DFT results

Task: estimate the r²SCAN result for Ba₈IrPtAu₂ [No. 10].
Answer: electric field gradient V_zz at Au 8.41 ×10²¹ V/m², electric field gradient asymmetry η at the gold nucleus 0.55, Au NQCC (absolute value) 111 MHz and highest ν_NQR(Au) 58.4 MHz

Q: What does r²SCAN+rVV10 give for KLi₂NpI₆ [No. 146]?
A: The energy above the hull (EAH) is 51 meV atom⁻¹.

Task: estimate the r²SCAN result for ordered Ba₀.₅Sr₀.₅IrN [No. 115].
Answer: visible light transmittance of a 10 nm film 50 %

Q: What does r²SCAN give for the 197Au Mössbauer spectrum of Pd6AuIn [P-6m2]?
A: The quadrupolar splitting for Au is -0.09 mm/s.

Task: estimate the r²SCAN result for AgSe₃ [No. 139].
Answer: visible light transmittance of a 10 nm film 26 %

Task: estimate the r²SCAN result for Ca₆AuN₃Br₂ [No. 164].
Answer: electric field gradient V_zz at Au 13.8 ×10²¹ V/m², electric field gradient asymmetry η at the gold nucleus 0.00, Au NQCC (absolute value) 183 MHz and highest ν_NQR(Au) 91.5 MHz

Q: What does r²SCAN+rVV10 with HSE06 band edges give for S-site Cl in SrSbS₂F [No. 2] (site multiplicity 2, Wyckoff letter i, coordinates 0.22, 0.96, 0.19) (remark: further charges may be stable)?
A: The (+1/-1) transition level below the conduction band is 0.11 eV.

Q: What does r²SCAN+rVV10 and r²SCAN give for chalcopyrite LiAlTe₂?
A: The polaronic hole mass is 0.69 mₑ.

Task: estimate the r²SCAN+rVV10 with HSE06 band edges result for a Mg antisite on the Ba site in BaMg₂P₂ [No. 164] (defect formation energy minimized over growth conditions) (remark: further charges may be stable).
Answer: E_f(q = +4, E_F = E_VBM) 1.74 eV, E_f(q = +3, E_F = E_VBM) 1.08 eV and E_f(q = +2, E_F = E_VBM) 0.88 eV

Task: estimate the r²SCAN result for NiSbF [No. 31].
Answer: θ_CW -181 K

Q: What does r²SCAN give for RhAuZn₂ [No. 123]?
A: The electric field gradient V_zz at Au is 28.2 ×10²¹ V/m², the electric field gradient asymmetry η at the gold nucleus is 0.00, the Au NQCC (absolute value) is 374 MHz and the highest ν_NQR(Au) is 187 MHz.

Task: estimate the r²SCAN result for the 193Ir Mössbauer spectrum of ScCoIr₂Ga₄ [No. 166].
Answer: quadrupolar splitting for Ir 0.19 mm/s, electric field gradient V_zz at Ir 1.17 ×10²¹ V/m² and electric field gradient asymmetry η at the iridium nucleus 0.53

Task: estimate the r²SCAN with HSE06 band edges result for Ge-site As in BaGe₄O₉ [No. 150] (Wyckoff position 6g (0.15, 0.66, 0.59), chemical potential limit giving the lowest defect formation energy) (remark: The perfect crystal gains by a distortion that a defect or a carrier set off in another calculation, so it is probably unstable at 0 K, and these numbers are for the undistorted form).
Answer: formation energy (E_F = E_g/2) -0.02 eV

Task: estimate the r²SCAN with HSE06 band edges result for an Al antisite on the In site in ordered AgIn₀.₅Al₀.₅O₂ [No. 164] (chemical potential limit: equilibrium with host decomposition phases) (remark: Its formation energy is below zero at every Fermi level, so either the crystal takes up this defect in bulk, or a competing phase that would limit it isn't listed).
Answer: formation energy (E_F = E_g/2) -0.64 eV

Q: What does r²SCAN+rVV10 give for CeSb [No. 123]?
A: The bare plasma frequency ω_pl is 3.32 eV, the Fermi velocity v_F (rms) is 4.19 ×10⁵ m/s, the product of electrical resistivity ρ and carrier mean free path λ is 20.5 ×10⁻¹⁶ Ω m², the minimum plasma frequency is 2.15 eV, the largest principal value of ω_p is 4.88 eV and the ρλ product along the best axis is 10.3 ×10⁻¹⁶ Ω m².

Task: estimate the r²SCAN with HSE06 band edges result for a Zn self-interstitial in Zn₃BeO₄ [No. 31] (defect formation energy minimized over growth conditions) (remark: further charges may be stable).
Answer: E_f(q = +2, E_F = E_VBM) -2.04 eV and E_f(q = +1, E_F = E_VBM) 1.23 eV

Task: estimate the HSE06 with spin–orbit coupling result for hole carriers in Rb₂ThF₆ [No. 189] (remark: The holes are so heavy that they may hop rather than move in bands, which the calculation assumes).
Answer: Seebeck coefficient S at T = 900 K and doping concentration 1e+18 cm⁻³ 884 uV/K, Seebeck coefficient S at T = 900 K and doping concentration 1e+19 cm⁻³ 686 uV/K, Seebeck coefficient S at T = 900 K and doping concentration 1e+20 cm⁻³ 487 uV/K and Seebeck coefficient S at T = 900 K and doping concentration 1e+21 cm⁻³ 291 uV/K

Q: What does r²SCAN give for Ti₆NiCu [No. 139]?
A: The mean Ni spin moment together with the spin it induces in its surroundings is 1.12 μ_B.

Task: estimate the r²SCAN result for ZnGeAsP [No. 24].
Answer: As a-axis RMS displacement at 298 K 0.083 Å, rms displacement u_rms of As along [010] at T = 298 K 0.083 Å, square root of the c-axis mean-square displacement (MSD) of As at 298 K 0.082 Å, P a-axis RMS displacement at 298 K 0.083 Å, rms displacement u_rms of P along [010] at T = 298 K 0.082 Å and square root of the c-axis mean-square displacement (MSD) of P at 298 K 0.084 Å

Task: estimate the r²SCAN result for Sr₂RhHfO₆ [No. 12].
Answer: spin wave stiffness parameter D_sw 672 meV Å² and exchange stiffness 2.1 pJ/m

Task: estimate the r²SCAN with HSE06 band edges result for vanadium-site Si in InVO₄-III (defect formation energy minimized over growth conditions) (remark: further charges may be stable).
Answer: formation energy (E_F = E_g/2) 1.41 eV

Task: estimate the revTPSS result for KAg₂SbS₄ [No. 121].
Answer: mean atomic volume 25.3 Å³/atom
In the lab, it shows a volume of 25.01 Å³/atom (diffraction).

Q: What does r²SCAN+rVV10 give for Ba₄As [No. 8]?
A: The electric field gradient V_zz at As is -4.50 ×10²¹ V/m², the electric field gradient asymmetry η at the arsenic nucleus is 0.67, the As NQCC (absolute value) is 33.9 MHz and the highest ν_NQR(As) is 18.2 MHz.

Q: What does r²SCAN with spin–orbit coupling give for Na3V(BO3)(PO4) [P21/m]?
A: The V orbital moment for magnetization along [1 0 −0.47] is -0.040 μ_B.